Calculated properties

Nb2AlMo in Fm-3m | r2SCAN (remark: without LO-TO splitting) | highest-frequency Γ mode without LO–TO splitting 323 cm^-1
SrSb4O6Br2 in I4/mmm, +1.5% biaxial strain in the (001) plane, other dimensions held | r2SCAN+D3(BJ) | calculated min. direct gap 0.789 eV
AgBC$_4$N$_4$ in P$\bar{4}$3m, -0.8% (001) biaxial strain | LDA | V/N 17.9 Å³ per atom
C14H18Br2At2N2 in P-1 | r2SCAN (remark: doubtful) | m$_h$* (harmonic average over directions) 3.573 m₀
Ti2Co3Ir in R-3m | r2SCAN | DOS within ~0.2 eV of E$_F$ 1.323 states/eV per atom
Sn2GeSeTe2 in P3m1, -3% biaxial strain in the (0001) plane, other dimensions held | r2SCAN | mean nearest-neighbour (NN) spacing 2.873 angstrom | d$_{min}$(Ge–first shell) 2.824 angstrom | longest Ge–X distance (X = first-shell neighbor) 3.139 angstrom
Ag$_2$Tl in Cmcm | r2SCAN | volumetric mass density 11.28 g cm⁻³ | mean nearest-neighbour (NN) spacing 2.935 angstrom | lattice parameter b 5.262 angstrom | c-axis lattice parameter 4.875 angstrom | average Tl-site bond length (12 nearest neighbors) 3.137 angstrom
Cu5Zn2Al in I4/mmm | HSE06 | DOS within ~0.2 eV of E$_F$ 0.220 states/eV per atom
CdZrO$_3$ in Pnma | r2SCAN | V/N 12.7 Å³ per atom
CaZn$_7$O$_8$ in P3m1 | MACE-MPA-0+D3(BJ) (machine-learned potential) | VRH shear modulus G 30.85 GPa | aggregate Young's modulus Y (VRH) 85.50 GPa | stiffness matrix element C11 169.1 GPa | stiffness matrix element C12 110.0 GPa | stiffness matrix element C13 97.86 GPa | stiffness matrix element C33 171.3 GPa
Ba$_3$CdO$_4$ in Cmmm, at the lattice parameters of Ba$_3$SrO$_4$ | HSE06 | mean nearest-neighbour (NN) spacing 2.659 angstrom | average Cd-site bond length (6 nearest neighbors) 2.652 angstrom
CdGa$_2$S$_2$Se$_2$ in P1 | r2SCAN | V/N 24.5 Å³ per atom
RbLiRhF6 in P312 | PBEsol+SOC | largest local magnetic moment (spin contribution) 0.427 μB | largest magnitude of the atomic orbital moment μ$_L$ 0.483 μB
Ta$_4$Ru$_5$ in I4/mmm | PET-OMat-S (machine-learned potential) | VRH shear modulus G 87.67 GPa | aggregate Young's modulus Y (VRH) 233.8 GPa | stiffness matrix element C11 327.5 GPa | stiffness matrix element C12 182.6 GPa | stiffness matrix element C13 195.8 GPa | stiffness matrix element C33 304.2 GPa
Ba$_3$SrNi$_2$Sb$_2$O$_{12}$ in P$\bar{4}$m2, at the lattice parameters of Ba$_3$SrNi$_2$Bi$_2$O$_{12}$ | PBEsol | DOS within ~0.4 eV of E$_F$ 0.513 states/eV per atom | spin polarization near E$_F$ -2.10 % | largest local magnetic moment (spin contribution) 0.072 μB
LaIrCu in Imma | PET-MAD-S 1.6 (machine-learned potential) | VRH shear modulus G 30.48 GPa | aggregate Young's modulus Y (VRH) 84.68 GPa | Hill-averaged Poisson ratio 0.389 | longitudinal wave velocity of the polycrystalline aggregate 3.738 km s⁻¹ | transverse acoustic velocity v$_T$ in polycrystalline form 1.593 km s⁻¹ | Debye temperature from elastic constants 203.8 K
Hf$_4$MoGa in P4/mcc | MACE-MPA-0 (machine-learned potential) | stiffness matrix element C44 57.74 GPa | Hill-averaged Poisson ratio 0.376 | longitudinal wave velocity of the polycrystalline aggregate 3.921 km s⁻¹ | transverse acoustic velocity v$_T$ in polycrystalline form 1.746 km s⁻¹ | Debye temperature from elastic constants 215.5 K
Sc3FeO6 in Cmc21, spins alternating (001) planes | MS0 (remark: doubtful: it includes the strain energy of another functional's geometry) | energy relative to the ferromagnetically initialized state -8.62 meV per Fe atom
C$_{14}$H$_{10}$N$_4$O$_4$ in P$\bar{1}$, at 0.5 gigapascals | rVV10 | V/N 9.8 Å³ per atom; vs expt.: C14H10N4O4 (P-1) at ambient pressure: volume 10.53 Å³/atom (298 K, diffraction)
FeNi$_4$ in I4/m | PBEsol | bulk modulus B 224 GPa
CsIO$_3$ in R3m, under biaxial strain of -2.4% in the (0001) plane, other dimensions fixed | r2SCAN (remark: without LO-TO splitting) | highest-frequency Γ mode without LO–TO splitting 768 cm^-1
Mg2PN3 in Cmc21, +2.4% biaxial strain in the (100) plane | HSE06 | calculated min. direct gap 5.747 eV | m$_h$* (harmonic average over directions) 1.134 m₀ | mean biaxial stress (tension positive) 7.261 GPa
InPd$_4$BiSb$_2$ in Cm, Imm2 ordering | PBEsol+DMFT | calculated E$_{gap}$ 0.00 eV
In$_2$GaAl$_2$Sb$_5$ in I$\bar{4}$m2 | LDA (remark: doubtful: it includes the strain energy of another functional's geometry) | ΔE$_f$ -0.09 eV/atom
MgLa4Ag2Zn in R-3m, +1% uniaxial strain along [0001] | v2-sregTM | DOS within ~0.2 eV of E$_F$ 1.185 states/eV per atom
InGaAlN$_3$ in P$\bar{4}$m2, Pmm2-ordered, unlike-pair fraction 40% | r2SCAN (remark: doubtful: a label or description may not fit the structure that was computed) | V/N 12.3 Å³ per atom
Co$_2$AlSi$_2$ in P$\bar{3}$m1 | HSE06 | ΔE$_f$ -0.36 eV/atom
ErSb$_2$O$_4$Cl in P4/mmm | HSE06 | total magnetic moment per atom 0.38 Bohr magnetons per atom
Co$_2$B in I4/mcm | PET-OMat-S (machine-learned potential) | V/N 8.7 Å³ per atom; vs expt.: volume 8.85 Å³/atom (diffraction)
Cr$_3$W$_6$Re$_2$ in C2/m | HSE06 | V/N 14.5 Å³ per atom
SrCaPd2Al4Si2 in C2 | HSE06 | DOS within ~0.2 eV of E$_F$ 0.223 states/eV per atom
ZnCdHg$_4$Se$_2$Te$_4$ in C2 | HSE06 | calculated E$_{gap}$ 1.95 eV